According to GFN1-xTB (tight binding), monoclinic SiC (Pm) has a DOS within ~0.4 eV of E_F of 0.120 states/eV per atom. At the r2SCAN meta-GGA level, the point defect Ga_Ag in orthorhombic CaAg (Cmcm) (1 in 12) shows a DOS within ~0.4 eV of E_F of 0.560 states/eV per atom. At the DFT (PBE) level, the neutral point defect Oᵢ in B1 ScP (32-atom cell) shows a DOS within ~0.4 eV of E_F of 0.143 states/eV per atom. According to DFT (PBEsol), tetragonal V₃Si (P4₂/mmc) (under +1.5% of biaxial strain in the (001) plane) (remark: doubtful) has a DOS within ~0.4 eV of E_F of 1.121 states/eV per atom. According to r2SCAN meta-GGA, BaMn2Sb2 (I4/mmm) (remark: not the ground state) has a DOS within ~0.4 eV of E_F of 0.640 states/eV per atom, a spin polarization near E_F of -35.80 % and a largest atomic spin magnetic moment of 3.884 μB. In experiments on it, the ordered moment is 3.83 μB (tetragonal ThCr2Si2-type, single crystal, for Mn, 6 K, single-crystal neutron diffraction). According to rev-vdW-DF2, the point defect Sb_Pt in trigonal PtSeTe (P3m1) (1 in 9) (remark: doubtful) has a DOS within ~0.4 eV of E_F of 0.358 states/eV per atom. At the DFT (PBEsol) level, the neutral point defect Si_W (next to 2 Ge and 8 Si) in monoclinic ordered WGe₀.₅Si₁.₅ (Pm) (24-atom cell) shows a DOS within ~0.4 eV of E_F of 0.303 states/eV per atom. At the DFT (PBEsol) level, trigonal Si₂CGe (P3m1) shows a DOS within ~0.4 eV of E_F of 0.213 states/eV per atom. According to DFT (PBE), Bi substituting for Ge in Si2GeSn (P3m1) (1 in 9) has a DOS within ~0.4 eV of E_F of 0.177 states/eV per atom. According to r2SCAN meta-GGA, orthorhombic Ge₂Si₅C (Pmm2) has a DOS within ~0.4 eV of E_F of 0.043 states/eV per atom. At the r2SCAN+SOC level, the neutral point defect Hᵢ in A15 Nb₃Ga (32-atom cell) shows a DOS within ~0.4 eV of E_F of 1.104 states/eV per atom. At the rSCAN level, monoclinic ordered Hf₀.₅Zr₂.₅N₂ (Pm) shows a DOS within ~0.4 eV of E_F of 0.419 states/eV per atom. According to r2SCAN meta-GGA, the neutral point defect Mo_Se (site 2 of 3) in trigonal TaMoSe₃Te (P3m1) (24-atom cell) has a DOS within ~0.4 eV of E_F of 0.266 states/eV per atom. According to DFT-LDA, the point defect Bi_Ta in trigonal TaSnSe₄ (P3̄m1) (1 in 4) has a DOS within ~0.4 eV of E_F of 0.225 states/eV per atom. According to TPSS, orthorhombic CoNiB₂ (Amm2) (remark: doubtful: the average over energy may be far from the value at the Fermi level itself, and can even change the other way) has a DOS within ~0.4 eV of E_F of 0.465 states/eV per atom. At the DFT (PBE) level, the point defect B_C in orthorhombic Sn₂CGe (Pmn2₁) (1 in 8) shows a DOS within ~0.4 eV of E_F of 0.077 states/eV per atom. At the r2SCAN meta-GGA level, C14 ScFe2 (P63/mmc) shows a DOS within ~0.4 eV of E_F of 0.616 states/eV per atom, a spin polarization near E_F of -24.27 % and a largest atomic spin magnetic moment of 2.205 μB. According to rev-vdW-DF2, the neutral point defect Mo_S (next to 3 Mo) in hexagonal TaMoS₄ (P6̄m2) (24-atom cell) has a DOS within ~0.4 eV of E_F of 0.417 states/eV per atom. At the TPSS level, monoclinic CoCdSb₄ (P2₁/c) shows a DOS within ~0.4 eV of E_F of 0.650 states/eV per atom. At the DFT-LDA level, ZrCuSiAs (P4/nmm) shows a DOS within ~0.4 eV of E_F of 0.203 states/eV per atom. At the r2SCAN meta-GGA level, orthorhombic ordered Sn₀.₅Ge₀.₅ (Imm2) shows a DOS within ~0.4 eV of E_F of 0.072 states/eV per atom. According to AM05, the neutral point defect Vac_Al in tetragonal LiAl (I4₁/amd) (under -0.75% of biaxial strain in the (001) plane, 32-atom cell) (remark: doubtful: the k-mesh, or the interpolation on it, may be too coarse) has a DOS within ~0.4 eV of E_F of 0.192 states/eV per atom. According to r2SCAN+D3(BJ), a freestanding sheet of TiZrNTe₂ has a DOS within ~0.4 eV of E_F of 0.414 states/eV per atom. According to DFT-LDA, NbW3S8 (Cm) (remark: doubtful) has a DOS within ~0.4 eV of E_F of 0.234 states/eV per atom. At the r2SCAN meta-GGA level, monoclinic Ta₂Nb₄C₃ (C2/m) shows a DOS within ~0.4 eV of E_F of 0.333 states/eV per atom. At the DFT-LDA level, monoclinic TiGeSi (P2/c) shows a DOS within ~0.4 eV of E_F of 0.371 states/eV per atom. At the optB88-vdW level, the neutral point defect Vac_Re in trigonal NbReSi (P31m) (27-atom cell) shows a DOS within ~0.4 eV of E_F of 0.487 states/eV per atom. At the DFT (PBE) level, V substituting for Mo (site 1 of 2) in TiNb2Mo2N5 (P3m1) (25% V) shows a DOS within ~0.4 eV of E_F of 0.343 states/eV per atom. At the DFT (PBEsol) level, a neutral Mo vacancy (site 3 of 3) in NbMo3As4 (Pm) (under -1% of biaxial strain in the (001) plane (on the ordered crystal's own axes), 32-atom cell) shows a DOS within ~0.4 eV of E_F of 0.542 states/eV per atom. According to WC, the point defect Hg_Ga in Ga-I (1 in 32) has a DOS within ~0.4 eV of E_F of 0.253 states/eV per atom. At the DFT (PBE) level, the point defect Al_Si in α-ThSi2-type LaSi₂ (1 in 20) shows a DOS within ~0.4 eV of E_F of 0.493 states/eV per atom. According to DFT (PBE), a neutral Ta-on-W antisite in TaW2N3 (P-6m2) (24-atom cell) has a DOS within ~0.4 eV of E_F of 0.420 states/eV per atom.